Calculated properties

According to DFT (r2SCAN), ordered AlP0.5As0.5 (space group #160) has a CBM effective mass of 0.32 m₀. At the DFT (LDA) level, C1 Hf3 N2 (space group #164) (uniaxial [0001] strain of -2%) shows a cell parameter a of 3.207 Å, a c lattice constant of 7.631 Å, a ρ of 14.06 g/cm³, an average nearest-neighbor distance of 2.232 Å, a shortest N–neighbor distance in the first coordination shell of 2.223 Å and a distance from nitrogen to the furthest atom in its first coordination sphere of 2.275 Å. At the PBE+U level, CdCoC2O6 (space group R-3) shows a cell parameter a of 4.856 Å and a c lattice constant of 15.85 Å. At the DFT (PBEsol) level, an isolated sheet of S1 Se1 W1 shows an ionization potential of 5.39 eV. According to PET-MAD-S 1.6 (machine-learned potential), K1 P3 Sn3 (space group #62) (uniaxial [010] strain of -2.4%) has an E(ε) − E(0) of 3.857 meV per atom and a longitudinal stress in uniaxial tension (+) or compression (−) of -1.808 GPa. At the GFN1-xTB (tight binding) level, an isolated sheet of platinum diselenide (in-plane ε_xx = ε_yy = +3%) (remark: without LO-TO splitting) shows an ω_max(Γ) of 211 1/cm. According to DFT (LDA), Co1 Ga8 Y2 (space group #123) (biaxially strained by +1.6% in the (110) plane) has an atomic volume of 17.2 Å3/atom. At the PW91 level, N3 Nb1 Ta1 V1 (space group #156) (biaxially strained by +2.4% in the (0001) plane) shows a calculated band gap E_g of 0.00 eV. At the DFT (LDA) level, Mg3Cu2O5 (space group R-3m) shows a DOS within ~0.2 eV of E_F of 1.198 states/eV per atom and a maximum spin magnetic moment on a single atom of 0.000 μB. According to DFT (LDA), tin disulfide (space group #194) (remark: doubtful: it relaxed to a cell whose proportions differ from the given one's by over 8%) has an atomic volume of 20.9 Å3/atom. At the GW (G₀W₀@PBE) level, ordered Mg0.5Zn0.5O (space group #156) (+2% (0001) biaxial strain, out-of-plane dimension fixed) shows a calculated band gap E_g of 3.24 eV. Experiment gives Mg0.5Zn0.5O (alloy) a band gap of 4.5 eV (film). At the HSE06@PBE level, α-lithium metaborate (biaxially strained by -0.5% in the (001) plane) shows a calculated direct band gap of 7.472 eV. Measurements on unstrained LiBO2 (P21/c) find an optical gap of 7.56 eV (vacuum-UV transmission cutoff). According to HSE06@PBE, β-Zr2N2S (uniaxial [1-100] strain of +1.5%) has a calculated direct band gap of 2.777 eV. According to DFT (PBE), B1 Ga1 P2 (space group #115) (under 1.5 GPa) has a calculated direct band gap of 0.732 eV. According to DFT (PBEsol), an isolated sheet of ordered ReTe1.5S0.5 (at the lattice parameters of W2Te3S) has a DOS within ~0.2 eV of E_F of 0.383 states/eV per atom. According to DFT (LDA), alpha-cesium chloride (biaxially strained by +1.5% in the (110) plane) has an atomic volume of 31.7 Å3/atom. Measurements on unstrained CsCl (Pm-3m) find a volume of 34.84 Å³/atom (diffraction). At the DFT (PBE) level, Nb2 O6 Sn1 Sr1 (space group #123) shows an atomic volume of 13.4 Å3/atom. According to DFT (PBE), Cd3 Se1 Te2 (space group #8) (uniaxial ε_[001] = +1%, ε_⊥ = 0) has a calculated direct band gap of 0.587 eV. At the DFT (PBE) level, rocksalt titanium nitride (space group #225) (uniaxial [111] strain of -2.4%) shows an atomic volume of 9.5 Å3/atom. Measurements on unstrained TiN (Fm-3m) find a volume of 9.51 Å³/atom (diffraction). According to DFT (PBE), C1 Cr2 V3 (space group #213) has a maximum spin magnetic moment on a single atom of 0.000 μB. At the MS2 level, ordered Sn0.5Si0.5O2 (space group #82) (remark: doubtful) shows a hole effective mass (harmonic mean over directions) of 4.335 m₀. At the SevenNet-0+D3(BJ) (machine-learned potential) level, ordered K0.5Li0.5Ta0.5Nb0.5S3 (space group #146) shows a lowest optical phonon frequency at Γ (imaginary shown as negative) of 32.92 1/cm. At the DFT (LDA) level, F4 Li1 Mg1 Rb1 (space group #123) (under 2 GPa) (remark: doubtful) shows a hole effective mass (harmonic mean over directions) of 3.089 m₀. At the DFT (r2SCAN) level, Ge2 Hf3 (space group #127) shows a cell parameter a of 7.103 Å, a c lattice constant of 3.698 Å, a ρ of 12.12 g/cm³ and an average nearest-neighbor distance of 2.698 Å. When it is measured, a = 7.06, c = 3.72 Å (U3Si2 type).